First-principles data

HgBH4 (#136) | r2SCAN+rVV10 | computed band gap: 3.6 eV
CuAuSe (#88) | r2SCAN+rVV10 | computed band gap: 1.3 eV
AuGaZrO4 (#12) | r2SCAN+rVV10 | computed band gap: 1.9 eV
RhSCl (#156) | HSE06 hybrid DFT | computed band gap: 2.6 eV
ordered Rb0.75K0.25BF4 (#11) | r2SCAN meta-GGA | computed band gap: 9.0 eV
KSr2Ni2O6 (C2/c) | r2SCAN+U | computed band gap: 1.3 eV
anhydrous calcium sulfate (#152) | DD-r2SCANH | computed band gap: 9.9 eV
Ti3Ru2O10 (#136) | r2SCAN+U | computed band gap: 0.3 eV
Sr3YTiO6 (#167) | HSE06 hybrid DFT | computed band gap: 2.2 eV
Y3ThFe6Rh2Ge8 (Cm) | r2SCAN meta-GGA | computed band gap: 0.0 eV
Be2C (Fm-3m) | r2SCAN+rVV10 | computed band gap: 1.5 eV
SrCaCrTiO6 (#15) | r2SCAN+U | computed band gap: 0.6 eV
Y3SbO7 (#38) | r2SCAN+rVV10 | computed band gap: 3.7 eV
tricopper silicide (#59) | r2SCAN+rVV10 | computed band gap: 0.0 eV
cubic CsFeO2 | HSE06 hybrid DFT | computed band gap: 5.0 eV
Pd4Ag2Hg4Cd3S4 (P-4m2) | r2SCAN+rVV10 | computed band gap: 0.0 eV
NiCoIr2O6 (#141) | r2SCAN+U | computed band gap: 0.0 eV
chromous sulfide (#225) | HSE06 hybrid DFT | computed band gap: 0.0 eV
Ca2Sc2O5 (#63) | r2SCAN meta-GGA | computed band gap: 3.7 eV
NaCa6Mn7Te14 (#13) | r2SCAN meta-GGA | computed band gap: 0.0 eV
Y2MoN3 (#63) | r2SCAN meta-GGA | computed band gap: 0.1 eV
YNiTiS5 (#143) | r2SCAN+rVV10 | computed band gap: 0.0 eV
SrY2NiO5 (Pbcm) | r2SCAN+U | computed band gap: 2.8 eV
CuTaO3 (#167) | HSE06 hybrid DFT | computed band gap: 2.1 eV; vs experiment: band gap 2.23 eV (powder, diffuse reflectance)